| formula | symmetry | case | theory | result | expt. |
|---|---|---|---|---|---|
| SrMoS₄ | I4₁/amd, No. 141 | - | DFT (PBEsol) | volume per atom 28.1 Å³ per atom | - |
| Ca₂RuCuO₆ | R3, No. 146 | - | MACE-MPA-0 (machine-learned potential) | elastic modulus C44 19.24 GPa; Poisson's ratio (Voigt–Reuss–Hill average) 0.390; longitudinal wave velocity of the polycrystalline aggregate 5.328 km s⁻¹; vt (polycrystal) 2.260 km s⁻¹; Debye temperature (elastic) 333.3 K | - |
| KH2PO3S | Cm | - | DFT (PBEsol) | lattice parameter a 6.490 angstrom; unit-cell parameter b 6.254 angstrom; lattice parameter c 5.907 angstrom; mass density 2.233 g/cm³; nearest-neighbor distance averaged over all atoms 1.503 angstrom; conventional unit cell angle β 109.3 degrees | a = 6.549, b = 6.317, c = 5.894 Å (293 K, X-ray diffraction, on the paper's own axes) |
| K₃AlF₆ | R3̄, No. 148 | - | DFT (r2SCAN) | electron effective mass m* 0.56 m₀ | - |
| CoSn2 | I4/mcm | -2.25% uniaxial strain along [001], other dimensions held | vdW-DF3-opt2 | electronic density of states near the Fermi level (within about 0.2 eV) 0.465 states/eV per atom | - |
| RuAsS | P2₁, No. 4 | - | GLLB-SC | calculated bandgap energy 1.55 eV | RuAsS (arsenopyrite type, P21/c): optical gap 1.2 eV (298 K, approximate, diffuse reflectance) |
| FeGaO₃ | P6₃/mmc, No. 194 | ++−− spin pattern | LDA+U | largest local spin magnetic moment μ_spin 4.285 μ_B; relative energy ΔE (FM start = 0) -0.964 meV per Fe atom | FeGaO3 (Pc2_1n, Pna21): ordered moment 4.5 μB (for Fe, Fe2 site) |
| HfPdRuGa | F4̄3m, No. 216 | fixed HfPdNiGa cell | DFT (r2SCAN) | electronic density of states near the Fermi level (within about 0.2 eV) 0.612 states/eV per atom; mean Fermi velocity ⟨vF⟩ 4.366 10⁵ m/s; elastic modulus C11 207.6 GPa; elastic modulus C12 240.6 GPa; elastic modulus C44 92.90 GPa | - |
| In₄N₃P | Cm, No. 8 | - | GFN1-xTB (tight binding) | volume per atom 19.6 Å³ per atom | - |
| MgCoSn₂ | Cmcm, No. 63 | fixed MgIrSn₂ cell | DFT (PBEsol) | electronic density of states near the Fermi level (within about 0.2 eV) 0.449 states/eV per atom | - |
| Mo₃NP | Cmcm, No. 63 | - | DFT (PBEsol) | E_f -0.45 eV atom⁻¹ | - |
| SrIrPd | Imma, No. 74 | - | DFT-LDA | electronic density of states near the Fermi level (within about 0.2 eV) 0.599 states/eV per atom | - |